{"compound": "Y2LuInO", "space_group": "P4/mmm, tetragonal", "system": "under 15 GPa pressure", "method": "HSE06", "electronic DOS in a window of about ±0.2 eV centered on the Fermi energy [states/eV per atom]": 0.445}
{"compound": "Ag3Tl3Te4Se2", "space_group": "C2/m, monoclinic", "method": "PBEsol", "heat of formation [eV atom⁻¹]": -0.1}
{"compound": "chalcopyrite ZnGeP2", "space_group": "I-42d", "experiment": "band gap = 2.0 eV (single crystal, absorption edge and electroreflectance)", "method": "TASK", "calculated band gap Eg [eV]": 1.8}
{"compound": "ordered Hf0.5Ti0.5Mo3", "space_group": "Cmmm, orthorhombic", "method": "LDA", "electronic DOS in a window of about ±0.2 eV centered on the Fermi energy [states/eV per atom]": 0.759}